Simulation summary

When MgIn2S4 (Fd-3m) is measured, the density is 4.132 g/cm³ (spinel, X-ray density). We ran r2SCAN meta-GGA on spinel MgIn2S4 and found that its shear modulus of elasticity is 27.5 GPa, its modulus of elasticity in tension is 73.3 GPa, its Poisson's ratio is 0.33, its ρ_calc is 4.03 g cm⁻³, its bulk modulus of elasticity is 72.4 GPa and its universal anisotropy index (5G_V/GR + KV/KR − 6) is 1.3.
When Y2RuRhAl in #44 is calculated with r2SCAN meta-GGA, the shear modulus of elasticity is 37.8 GPa, the modulus of elasticity in tension is 102 GPa, the Poisson's ratio is 0.35, the ρ_calc is 6.78 g cm⁻³, the bulk modulus of elasticity is 114 GPa and the universal anisotropy index (5G_V/GR + KV/KR − 6) is 0.93.
When Ta2NbRu in #123 is calculated with r2SCAN meta-GGA, the shear modulus of elasticity is 96.5 GPa, the modulus of elasticity in tension is 254 GPa, the Poisson's ratio is 0.32, the ρ_calc is 13.7 g cm⁻³, the bulk modulus of elasticity is 231 GPa and the universal anisotropy index (5G_V/GR + KV/KR − 6) is 0.04.
When Pt2GaSb in #187 is calculated with r2SCAN meta-GGA, the shear modulus of elasticity is 46.1 GPa, the modulus of elasticity in tension is 126 GPa, the Poisson's ratio is 0.36, the ρ_calc is 12.8 g cm⁻³, the bulk modulus of elasticity is 150 GPa and the universal anisotropy index (5G_V/GR + KV/KR − 6) is 1.5.
We ran r2SCAN meta-GGA on YCoC2 in #9 and found that its shear modulus of elasticity is 96.2 GPa, its modulus of elasticity in tension is 245 GPa, its Poisson's ratio is 0.28, its ρ_calc is 5.96 g cm⁻³, its bulk modulus of elasticity is 181 GPa and its universal anisotropy index (5G_V/GR + KV/KR − 6) is 0.31.
When Sr2Rh4PtB4 in #69 is calculated with r2SCAN meta-GGA, the shear modulus of elasticity is 89.1 GPa, the modulus of elasticity in tension is 227 GPa, the Poisson's ratio is 0.27, the ρ_calc is 8.66 g cm⁻³, the bulk modulus of elasticity is 165 GPa and the universal anisotropy index (5G_V/GR + KV/KR − 6) is 0.25.
When C12H12CuN12 in #15 is calculated with r2SCAN+rVV10, the shear modulus of elasticity is 7.1 GPa, the modulus of elasticity in tension is 18.7 GPa, the Poisson's ratio is 0.32, the ρ_calc is 1.82 g cm⁻³, the bulk modulus of elasticity is 15.9 GPa and the universal anisotropy index (5G_V/GR + KV/KR − 6) is 1.1.
When InHfTaO6 in #163 is calculated with r2SCAN meta-GGA, the shear modulus of elasticity is 83.8 GPa, the modulus of elasticity in tension is 217 GPa, the Poisson's ratio is 0.30, the ρ_calc is 8.53 g cm⁻³, the bulk modulus of elasticity is 169 GPa and the universal anisotropy index (5G_V/GR + KV/KR − 6) is 0.30.
When SrMgSn(PO4)2 in #2 is calculated with r2SCAN meta-GGA, the shear modulus of elasticity is 23.0 GPa, the modulus of elasticity in tension is 56.7 GPa, the Poisson's ratio is 0.23, the ρ_calc is 3.67 g cm⁻³, the bulk modulus of elasticity is 28.5 GPa and the universal anisotropy index (5G_V/GR + KV/KR − 6) is 2.1.
As measured, AuCN (P6mm) has a density of 7.14 g/cm³ (293 K). We ran r2SCAN+rVV10 on AuCN in P6mm and found that its shear modulus of elasticity is 29.9 GPa, its modulus of elasticity in tension is 77.7 GPa, its Poisson's ratio is 0.30, its ρ_calc is 7.62 g cm⁻³, its bulk modulus of elasticity is 24.7 GPa and its universal anisotropy index (5G_V/GR + KV/KR − 6) is 69.
When Hf3SbS8 in R-3m is calculated with r2SCAN+rVV10, the shear modulus of elasticity is 21.3 GPa, the modulus of elasticity in tension is 53.6 GPa, the Poisson's ratio is 0.26, the ρ_calc is 5.44 g cm⁻³, the bulk modulus of elasticity is 27.1 GPa and the universal anisotropy index (5G_V/GR + KV/KR − 6) is 8.3.
When Sc2ZrNiCu2Al3 in #38 is calculated with r2SCAN meta-GGA, the shear modulus of elasticity is 53.0 GPa, the modulus of elasticity in tension is 138 GPa, the Poisson's ratio is 0.30, the ρ_calc is 5.07 g cm⁻³, the bulk modulus of elasticity is 117 GPa and the universal anisotropy index (5G_V/GR + KV/KR − 6) is 2.3.
Experimentally, Na2In2B2P4O16(OH)2 (monoclinic) has a density of 3.513 g/cm³ (calculated from X-ray cell). When Na2In2B2P4O16(OH)2 in P21/c is calculated with r2SCAN meta-GGA, the shear modulus of elasticity is 38.3 GPa, the modulus of elasticity in tension is 96.7 GPa, the Poisson's ratio is 0.26, the ρ_calc is 3.53 g cm⁻³, the bulk modulus of elasticity is 66.7 GPa and the universal anisotropy index (5G_V/GR + KV/KR − 6) is 0.24.
When LaRhGeSi2 in #107 is calculated with r2SCAN meta-GGA, the shear modulus of elasticity is 60.5 GPa, the modulus of elasticity in tension is 154 GPa, the Poisson's ratio is 0.28, the ρ_calc is 6.60 g cm⁻³, the bulk modulus of elasticity is 115 GPa and the universal anisotropy index (5G_V/GR + KV/KR − 6) is 0.00.
We ran r2SCAN meta-GGA on LaPdAuGe2 in #119 and found that its shear modulus of elasticity is 42.7 GPa, its modulus of elasticity in tension is 113 GPa, its Poisson's ratio is 0.33, its ρ_calc is 9.69 g cm⁻³, its bulk modulus of elasticity is 107 GPa and its universal anisotropy index (5G_V/GR + KV/KR − 6) is 0.36.
We ran r2SCAN+rVV10 on LaAuS2 in #12 and found that its shear modulus of elasticity is 11.4 GPa, its modulus of elasticity in tension is 31.4 GPa, its Poisson's ratio is 0.38, its ρ_calc is 6.05 g cm⁻³, its bulk modulus of elasticity is 29.9 GPa and its universal anisotropy index (5G_V/GR + KV/KR − 6) is 24.
In experiments on CaCl2 (Pnnm), the density is 2.2 g/cm³ (given as relative density). We ran r2SCAN+rVV10 on alpha-PbO2-type CaCl2 and found that its shear modulus of elasticity is 11.8 GPa, its modulus of elasticity in tension is 31.7 GPa, its Poisson's ratio is 0.34, its ρ_calc is 2.26 g cm⁻³, its bulk modulus of elasticity is 33.6 GPa and its universal anisotropy index (5G_V/GR + KV/KR − 6) is 0.73.
We ran r2SCAN meta-GGA on PdAuSn4 in #123 and found that its shear modulus of elasticity is 11.2 GPa, its modulus of elasticity in tension is 32.1 GPa, its Poisson's ratio is 0.43, its ρ_calc is 8.94 g cm⁻³, its bulk modulus of elasticity is 79.8 GPa and its universal anisotropy index (5G_V/GR + KV/KR − 6) is 1.2.
We ran r2SCAN meta-GGA on CoNiSn2 in #10 and found that its shear modulus of elasticity is 61.4 GPa, its modulus of elasticity in tension is 157 GPa, its Poisson's ratio is 0.28, its ρ_calc is 8.68 g cm⁻³, its bulk modulus of elasticity is 116 GPa and its universal anisotropy index (5G_V/GR + KV/KR − 6) is 0.23.
When Sc4Ge2C in I4/mmm is calculated with r2SCAN meta-GGA, the shear modulus of elasticity is 68.4 GPa, the modulus of elasticity in tension is 166 GPa, the Poisson's ratio is 0.22, the ρ_calc is 4.21 g cm⁻³, the bulk modulus of elasticity is 97.3 GPa and the universal anisotropy index (5G_V/GR + KV/KR − 6) is 0.38.
We ran r2SCAN meta-GGA on Mg2TiPd3 in #123 and found that its shear modulus of elasticity is 25.9 GPa, its modulus of elasticity in tension is 71.6 GPa, its Poisson's ratio is 0.38, its ρ_calc is 7.23 g cm⁻³, its bulk modulus of elasticity is 101 GPa and its universal anisotropy index (5G_V/GR + KV/KR − 6) is 8.1.
We ran r2SCAN meta-GGA on HgCo(SCN)4 in #82 and found that its shear modulus of elasticity is 4.4 GPa, its modulus of elasticity in tension is 11.3 GPa, its Poisson's ratio is 0.29, its ρ_calc is 2.89 g cm⁻³, its bulk modulus of elasticity is 6.4 GPa and its universal anisotropy index (5G_V/GR + KV/KR − 6) is 3.4.
We ran r2SCAN+rVV10 on Ba2Sc2Sb2S in #139 and found that its shear modulus of elasticity is 25.6 GPa, its modulus of elasticity in tension is 64.5 GPa, its Poisson's ratio is 0.26, its ρ_calc is 5.03 g cm⁻³, its bulk modulus of elasticity is 43.2 GPa and its universal anisotropy index (5G_V/GR + KV/KR − 6) is 1.4.
When A-site-ordered perovskite TbCu3Fe4O12 is calculated with r2SCAN+U, the shear modulus of elasticity is 103 GPa, the modulus of elasticity in tension is 266 GPa, the Poisson's ratio is 0.29, the ρ_calc is 6.35 g cm⁻³, the bulk modulus of elasticity is 212 GPa and the universal anisotropy index (5G_V/GR + KV/KR − 6) is 0.00.
We ran r2SCAN meta-GGA on CsLiLa2O4 in #63 and found that its shear modulus of elasticity is 35.4 GPa, its modulus of elasticity in tension is 92.3 GPa, its Poisson's ratio is 0.30, its ρ_calc is 5.62 g cm⁻³, its bulk modulus of elasticity is 78.6 GPa and its universal anisotropy index (5G_V/GR + KV/KR − 6) is 0.54.
We ran r2SCAN meta-GGA on Ba5Si3F in #140 and found that its shear modulus of elasticity is 17.6 GPa, its modulus of elasticity in tension is 44.3 GPa, its Poisson's ratio is 0.26, its ρ_calc is 4.41 g cm⁻³, its bulk modulus of elasticity is 30.4 GPa and its universal anisotropy index (5G_V/GR + KV/KR − 6) is 0.20.
We ran r2SCAN meta-GGA on V4ZnAlN2 in #187 and found that its shear modulus of elasticity is 126 GPa, its modulus of elasticity in tension is 303 GPa, its Poisson's ratio is 0.21, its ρ_calc is 5.78 g cm⁻³, its bulk modulus of elasticity is 172 GPa and its universal anisotropy index (5G_V/GR + KV/KR − 6) is 0.06.
When Ir2ZnSi in #123 is calculated with r2SCAN meta-GGA, the shear modulus of elasticity is 97.2 GPa, the modulus of elasticity in tension is 257 GPa, the Poisson's ratio is 0.32, the ρ_calc is 14.9 g cm⁻³, the bulk modulus of elasticity is 233 GPa and the universal anisotropy index (5G_V/GR + KV/KR − 6) is 0.54.
When Hf2Mo3Cr in #166 is calculated with r2SCAN meta-GGA, the shear modulus of elasticity is 63.0 GPa, the modulus of elasticity in tension is 170 GPa, the Poisson's ratio is 0.35, the ρ_calc is 11.2 g cm⁻³, the bulk modulus of elasticity is 178 GPa and the universal anisotropy index (5G_V/GR + KV/KR − 6) is 0.16.
Experimentally, Pt12Si5 (P4/n) has a density of 16.83 g/cm³ (α, high-temperature, Pt12Si5 type). We ran r2SCAN meta-GGA on Pt12Si5 in P4/n and found that its shear modulus of elasticity is 46.0 GPa, its modulus of elasticity in tension is 129 GPa, its Poisson's ratio is 0.40, its ρ_calc is 16.4 g cm⁻³, its bulk modulus of elasticity is 219 GPa and its universal anisotropy index (5G_V/GR + KV/KR − 6) is 1.1.
When Sc3Pd2Zn in P4/mmm is calculated with r2SCAN meta-GGA, the shear modulus of elasticity is 44.2 GPa, the modulus of elasticity in tension is 116 GPa, the Poisson's ratio is 0.32, the ρ_calc is 6.34 g cm⁻³, the bulk modulus of elasticity is 106 GPa and the universal anisotropy index (5G_V/GR + KV/KR − 6) is 0.09.
As measured, KSrPO4 (Pnma) has a bulk modulus of 60 GPa (orthorhombic, high-pressure powder XRD). When KSrPO4 in Pnma is calculated with r2SCAN meta-GGA, the shear modulus of elasticity is 33.4 GPa, the modulus of elasticity in tension is 86.3 GPa, the Poisson's ratio is 0.29, the ρ_calc is 3.75 g cm⁻³, the bulk modulus of elasticity is 69.6 GPa and the universal anisotropy index (5G_V/GR + KV/KR − 6) is 0.80.